| compound | symmetry | system | method | remark | result | experiment |
|---|---|---|---|---|---|---|
| orthorhombic HgRu₂P | No. 63 | - | PBEsol | - | atomic volume 15.2 Å^3/atom | - |
| tetragonal Fe₂Pt₃Ni | No. 123 | - | PBEsol+DMFT | - | long-time d-shell moment in the paramagnet (maximum over sites) 2.671 μB; maximum short-time (τ = 0) d-shell moment 2.875 μB | - |
| CaRhSi | P4/nmm | - | r2SCAN | - | formation energy from the elements -0.89 eV per atom | - |
| tetragonal LaYAl₂O₆ | No. 123 | m/n superlattice, m = 1, n = 1 | r2SCAN | - | atomic volume 10.4 Å^3/atom | - |
| SrMg2InO | P4/mmm | - | AM05 | - | near-Fermi-level density of states (DOS, window half-width ≈ 0.4 eV) 0.354 states/eV per atom | - |
| orthorhombic HfZrTi₂Ge₈ | No. 25 | m/n superlattice, m = 1, n = 1 | r2SCAN | - | near-Fermi-level density of states (DOS, window half-width ≈ 0.4 eV) 0.328 states/eV per atom | - |
| Y2Co3RuSi2Ge2 | Pmm2 | 1 + 1 superlattice | MGGAC | doubtful | largest single-site spin moment (m_max) 0.602 μB | - |
| hexagonal Ti₂MgZnGa₂ | No. 187 | m/n superlattice, m = 1, n = 1 | HSE06 | - | near-Fermi-level density of states (DOS, window half-width ≈ 0.4 eV) 0.337 states/eV per atom; Hill shear modulus 72.21 GPa; modulus of elasticity (Hill average) 175.2 GPa; Voigt-Reuss-Hill Poisson ratio ν_VRH 0.213; polycrystalline longitudinal elastic wave velocity vl 5.949 km/s; aggregate shear-wave velocity VS 3.591 km/s | - |
| orthorhombic MnRh₅ | No. 65 | - | PBEsol | - | calculated energy band gap 0.00 eV | - |
| Hf2TaWSi2 | Pmn21 | 2 + 2 superlattice | PET-OMat-S (machine-learned potential) | - | Hill shear modulus 101.9 GPa; modulus of elasticity (Hill average) 257.8 GPa; highest Γ-point phonon frequency of the simulation cell 394.9 cm⁻¹; Voigt-Reuss-Hill Poisson ratio ν_VRH 0.265; polycrystalline longitudinal elastic wave velocity vl 5.039 km/s; aggregate shear-wave velocity VS 2.852 km/s | - |
| Cd2ScN | R-3m | - | RPA@r2SCAN | - | formation energy from the elements 0.34 eV per atom | - |
| tetragonal TaFe₂Pt | No. 123 | - | MGGAC | - | magnetic moment per atom 0.73 μB per atom | - |
| trigonal YCu₃P₂ | No. 164 | - | WC | doubtful: it includes the strain energy of another functional's geometry | formation energy from the elements -0.62 eV per atom | - |
| orthorhombic Cu₂AuGaSe₂S₂ | No. 42 | m/n superlattice, m = 1, n = 1 | MACE-MPA-0 (machine-learned potential) | - | Hill shear modulus 15.20 GPa; modulus of elasticity (Hill average) 42.25 GPa; highest Γ-point phonon frequency of the simulation cell 283.0 cm⁻¹; Voigt-Reuss-Hill Poisson ratio ν_VRH 0.390; polycrystalline longitudinal elastic wave velocity vl 3.752 km/s; aggregate shear-wave velocity VS 1.596 km/s | - |
| C11b Cr2Al | I4/mmm | - | HSE06 | - | near-Fermi-level density of states (DOS, window half-width ≈ 0.4 eV) 0.464 states/eV per atom; Hill shear modulus 134.8 GPa; elastic constant C11 418.8 GPa; elastic constant C12 109.7 GPa; elastic constant C13 125.7 GPa; elastic constant C33 308.8 GPa | - |
| orthorhombic Ta₂Zn₃Pt₃ | No. 26 | m/n superlattice, m = 2, n = 2 | r2SCAN+SOC | - | atomic volume 15.5 Å^3/atom | - |
| orthorhombic Hf₂Ti₂PdCu | No. 65 | m/n superlattice, m = 1, n = 1 | MACE-MPA-0 (machine-learned potential) | - | Hill shear modulus 43.21 GPa; modulus of elasticity (Hill average) 115.8 GPa; highest Γ-point phonon frequency of the simulation cell 231.7 cm⁻¹; Voigt-Reuss-Hill Poisson ratio ν_VRH 0.340; polycrystalline longitudinal elastic wave velocity vl 4.256 km/s; aggregate shear-wave velocity VS 2.095 km/s | - |
| tetragonal BaPdRuSi₂ | No. 119 | - | rSCAN | - | spectral reflectance at 589 nm 43.95 %; real refractive index (589 nm) 2.775; imaginary part of the refractive index at 589 nm 2.356; real refractive index (193 nm) 1.760; imaginary part of the refractive index at 193 nm 1.404 | - |
| orthorhombic SrYLuH₈ | No. 25 | m/n superlattice, m = 2, n = 2 | PBEsol | - | atomic volume 13.8 Å^3/atom | - |
| orthorhombic Mg₂TiNb₂In | No. 38 | m/n superlattice, m = 1, n = 1 | PBEsol | - | calculated energy band gap 0.00 eV | - |
| orthorhombic Rb₂Pt₃Se₄ | No. 69 | - | PET-OMat-S (machine-learned potential) | - | K0 19 GPa | - |
| BaCdSb2 | P4/nmm | - | r2SCAN | - | formation energy from the elements -0.76 eV per atom | - |
| trigonal BiInAsP | No. 156 | m/n superlattice, m = 3, n = 3 | PBEsol | - | near-Fermi-level density of states (DOS, window half-width ≈ 0.4 eV) 0.440 states/eV per atom | - |
| tetragonal Ca₆Mg₂CN | No. 123 | m/n superlattice, m = 2, n = 2 | optB88-vdW | - | near-Fermi-level density of states (DOS, window half-width ≈ 0.4 eV) 0.859 states/eV per atom | - |
| monoclinic Cu₄TiGeSe₃S₃ | No. 8 | m/n superlattice, m = 2, n = 2 | HSE06 | - | calculated energy band gap 0.82 eV | - |
| AlAg | P-6m2 | 1 + 1 superlattice | r2SCAN | - | atomic volume 16.4 Å^3/atom | AlAg (R-3m): volume 17.18 Å³/atom (diffraction) |
| tetragonal TlRbLi₂Te₂ | No. 99 | - | WC | doubtful: it includes the strain energy of another functional's geometry | formation energy from the elements -0.84 eV per atom | - |
| cubic NbFeCo₄ | No. 216 | - | mBEEF | - | magnetic moment per atom 1.33 μB per atom | - |
| tetragonal Zr₄Mn₃Rh | No. 123 | - | r2SCAN | - | magnetic moment per atom 0.85 μB per atom | - |
| Sc4Hf2TlIn | P4/mmm | 1 + 1 superlattice | HISS | - | near-Fermi-level density of states (DOS, window half-width ≈ 0.4 eV) 0.743 states/eV per atom | - |
| cubic BaBiN₃ | No. 221 | - | PET-MAD-S 1.6 (machine-learned potential) | - | formation energy from the elements 0.74 eV per atom | - |
| CsAlAsH | P3m1 | - | HSE06 | - | atomic volume 24.8 Å^3/atom | - |